Simulation summary

1. LaSiBO5 stillwellite in P31, trigonal: DFT-r2SCAN calculated smallest direct band-gap energy E_g,dir 5.22 eV
2. BaAu2Cd3 in C2/m: DFT-r2SCAN heat of formation -0.5 eV per atom
3. Al1 In7 P8 in F-43m, cubic: AMSET without the carriers' screening of phonons (r2SCAN's bands fitted to HSE06's, with spin-orbit coupling) ratio of POP to total scattering rate for electrons in the pristine crystal at T = 900 K 96 %, n-type power factor anisotropy at 900 K (AMSET, best-axis peak over worst-axis value at the same doping) 1.0, (S²σ)_max along the best-performing axis (n-type, T = 900 K, AMSET) 11.4 μW/(cm K²), electron conductivity σ_n at 900 K (10¹⁹ electrons/cm³, AMSET) 304 S/cm, AMSET-calculated mobility at 900 K for an electron concentration of 10¹⁹ cm⁻³ 190 cm²/(V s)
4. In2 Te4 Zn1 in I-4, tetragonal: r2SCAN, harmonic RMS displacement of In along one axis at 298 K (r2SCAN) 0.1254 angstrom
5. As1 Ba1 Cu1 in P63/mmc, hexagonal: DFT-r2SCAN shear elastic modulus 38 GPa, Young's modulus of elasticity 93 GPa
6. Hf1 O4 Si1 in I41/amd, tetragonal: DFT-r2SCAN (remark: without LO-TO splitting) ω_max(Γ) 1028 cm⁻¹; vs expt.: highest zone-centre phonon = 1022 cm⁻¹ (powder, Raman spectroscopy)
7. GdCo2Ge2 in I4/mmm: DFT-r2SCAN volume 16 A^3/atom
8. Ni1 O4 W1 in P21/c, monoclinic: DFT-r2SCAN density ρ 7.86 g/cc, energy above the convex hull of competing phases 85 meV/atom, cohesive energy 5.90 eV per atom
9. O4 Rb2 W1 in C2/m, monoclinic, (001) surface plane: r2SCAN+rVV10 surface formation energy 0.3 J m⁻²
10. LuRu6P4 in P-6m2, (10-11) surface: DFT-r2SCAN surface formation energy 2.1 J m⁻²
11. Pb2P3O10 in Cm: DFT-r2SCAN heat of formation -2.0 eV per atom
12. Ge4 S1 Th5 in I4/m, tetragonal: Meep, on r2SCAN wire-grid PER at 365 nm 28.5 dB, wire grid polarizer transmission (365 nm) 65 %
13. perovskite PrRuO3: DFT-r2SCAN density ρ 7.77 g/cc, energy above the convex hull of competing phases 48 meV/atom
14. Ag2 Al1 In1 O4 in P-3m1, trigonal: a model fitted to full electron-phonon transport (PBEsol, on bands fitted to HSE06's) peak directionally averaged thermoelectric power factor for electrons, predicted by a model fit to full matrix elements 7.4 μW/(cm K²)
15. Cd1 Ga4 Sb4 Se1 in R3m, rhombohedral: r2SCAN+rVV10 density ρ 5.59 g/cc, energy above the convex hull of competing phases 7 meV/atom, cohesive energy 3.04 eV per atom
16. Ag3 Al1 in R3, rhombohedral: linear response in r2SCAN λ_e-ph 0.17
17. half-Heusler MgAgSb, (110) surface plane: DFT-r2SCAN WF 4.2 eV
18. Bi1 O2 in C2/c, monoclinic: r2SCANh static dielectric constant κ 25
19. F1 Fe1 O1 in P42/m, tetragonal: r2SCAN+U shear elastic modulus 67 GPa, Young's modulus of elasticity 173 GPa
20. A15 Ti3Hg in Pm-3n, cubic: DFT-r2SCAN shear elastic modulus 77 GPa, Young's modulus of elasticity 191 GPa
21. FeAl6Ge2 in P-62m: DFT-r2SCAN volume 16 A^3/atom
22. Hf4CN3 in R-3m: Eliashberg theory (on r2SCAN's linear response, with PBEsol's spin-orbit correction) coherence length ξ of the defect-free superconductor from r2SCAN, with any correction for spin-orbit interaction 120 nm, λ⟨ω²⟩ (r2SCAN, with any SOC correction) 1062 meV², α²F-weighted log-average phonon energy from r2SCAN, including any correction for SOC 25.5 meV
23. Li1 Pa1 Pd6 in P4/mmm, tetragonal: the Boltzmann equation for a metal (r2SCAN, scaled by Ziman's formula, with PBEsol's spin-orbit correction) phonon contribution to the resistivity at 77 K from Ziman's formula with the r2SCAN functional and any spin-orbit coupling (SOC) correction 2.37 μΩ-cm
24. Ba2P7Br in P21/m: PBEsol, with HSE06's band energies ambipolar electron-hole mobility 14.4 cm²/(V s)
25. B2 Ir3 Pr1 in P6/mmm, hexagonal: DFT-PBEsol logarithmic average phonon frequency ω_log 10.8 meV, λ_L (clean limit) 60 nm, intrinsic coherence length ξ_0 117 nm, relative width of the superconducting gap distribution on the Fermi surface 137 %, λ⟨ω²⟩ 304 meV²
26. Ni7 O12 Y1 in Im-3, cubic: DFT-r2SCAN net spin moment 0.3 μB per atom
27. YAl in Cmcm: DFT-r2SCAN (remark: the magnetic order is undecided) site magnetic moment (max.) 0.15 μB, spontaneous magnetization 0.09 T, absolute DOS spin polarization at E_F 21 %
28. Cr1 F6 Ga1 in R-3, rhombohedral: r2SCAN+U density ρ 4.21 g/cc, energy above the convex hull of competing phases 1 meV/atom
29. S3 Sb1 Sc1 in P21/m, monoclinic: r2SCAN+rVV10 compression modulus 36 GPa
30. Mg1 Ni4 O8 in Imm2, orthorhombic, temperature: 300: r2SCAN+U relative weight of four-phonon processes in the scattering of heat-conducting phonons at 300 K (r2SCAN+U Boltzmann transport) 1.0 %, phonon mean free path at 50% cumulative lattice thermal conductivity at 300 K (BTE, r2SCAN+U) 79.0 nm
31. Al1 Ga1 N2 in Pna21, orthorhombic: the Bethe-Salpeter equation for an X-ray absorption spectrum (on r2SCAN's bands) BSE-calculated cross-section σ at the first peak of the nitrogen K-edge NEXAFS spectrum 2.90 Mb
32. pyrochlore Lu2V2O7 in Fd-3m, cubic: DFT-r2SCAN heat of formation -3.2 eV per atom